Computed values

With HISS, we obtain for Cs2AgRhH6 (P-3m1) a mean electron effective mass of 1.03 electron masses.
With r²SCAN, we obtain for VWO5 (Amm2) (on the lattice of RuWO5) (remark: without LO-TO splitting) a highest zone-center phonon frequency of 809 cm⁻¹.
Calculations on VFeCoGa (F-43m) (-0.8% biaxial strain in the (001) plane) with LDA yield a net magnetic moment of 0.21 μB per atom.
With rVV10, we obtain for GaSbOS2 (P4/nmm) a lowest optical phonon at the zone centre (negative if imaginary) of -113.3 cm⁻¹.
With MACE-MPA-0 (machine-learned potential), we obtain for YZrSnC (P6_3mc) a formation energy of -0.67 eV per atom.
With HSE06, we obtain for ordered GeS0.5Te0.5 (R-3m) a volume of 22.9 Å³ per atom.
With MACE-MPA-0 (machine-learned potential), we obtain for La2Mn2O3Te2 (I4/mmm) (-0.8% biaxial strain in the (100) plane) an energy relative to the unstrained cell of 0.989 meV/atom and a mean in-plane stress, positive in tension of -0.981 GPa.
With r²SCAN, we obtain for Zr2Ta3Ir (R-3m) a resistivity from phonons at 300 K (in the basal plane) of 20.78 μΩ cm, a resistivity from phonons at 300 K (along c) of 14.66 μΩ cm, an electron-phonon coupling constant λ of 0.202 and an electrons' mean free path at 300 K of 14.37 nm.
With PBEsol, we obtain for LaRu2GeP (I4mm) a resistivity times mean free path, ρλ (in the basal plane) of 23.81 10⁻¹⁶ Ω m², a resistivity times mean free path, ρλ (along c) of 9.334 10⁻¹⁶ Ω m², a Poisson's ratio (Hill average) of 0.245, a longitudinal speed of sound in a polycrystal of 5.466 km/s, a transverse speed of sound in a polycrystal of 3.177 km/s and an elastic Debye temperature of 405.1 K.
Calculations on NiAs-type AlP (at a pressure of 2 GPa) with HSE12s yield a volume of 15.6 Å³ per atom.
Calculations on GaAlSb2S6 (R3m) with PET-OMAD-S+D3(BJ) (machine-learned potential) yield a lowest optical phonon at the zone centre (negative if imaginary) of 31.51 cm⁻¹.
Calculations on HfIr2Ga (I4/mmm) with MS1 yield a volume of 15.3 Å³ per atom.
With PBEsol, we obtain for Ca4AsSbO (I4mm) ((100) in-plane biaxial strain of -0.8%) (remark: without LO-TO splitting) a highest zone-center phonon frequency of 403 cm⁻¹.
With HSE06, we obtain for CuNbO3 (C2/m) ((100) in-plane biaxial strain of +3%) a computed band gap of 2.37 eV. In the lab, unstrained CuNbO3 (C2/m) shows a band gap of 2.0 eV (approximate value).
Calculations on TiV5C3 (R3) with r²SCAN yield a volume of 11.1 Å³ per atom.
With PBEsol, we obtain for Cd2MgZn3Se6 (P1) (remark: without LO-TO splitting) a highest zone-center phonon frequency of 294 cm⁻¹.
With DD-r2SCANH, we obtain for CoIr3Sb4S4 (R3) a computed band gap of 1.54 eV.
With HISS, we obtain for Bi6S2Se2Te5 (C2/m) a computed smallest direct gap of 1.153 eV.
With MS1, we obtain for CsCl-type VRu a volume of 13.4 Å³ per atom. In the lab, it shows a volume of 13.37 Å³/atom (diffraction).
With DD-r2SCANH, we obtain for KN3 (R-3m) a computed band gap of 7.77 eV.
Calculations on Li2HgSnSeTe3 (Cm) (+1.6% uniaxial strain along [010]) with HSE06 yield a lowest optical phonon at the zone centre (negative if imaginary) of 35.23 cm⁻¹.
Calculations on MgPb3Sn2S6 (P3m1) with TASK yield a mean electron effective mass of 0.29 electron masses.
Calculations on InGaPAs (Pmm2) (uniaxial strain ε = -3.6% along [001]) with r²SCAN yield a computed smallest direct gap of 0.829 eV.
Calculations on Cr3Ge (Pm-3n) ((111) in-plane biaxial strain of -3%) with HSE06 yield a volume of 11.1 Å³ per atom.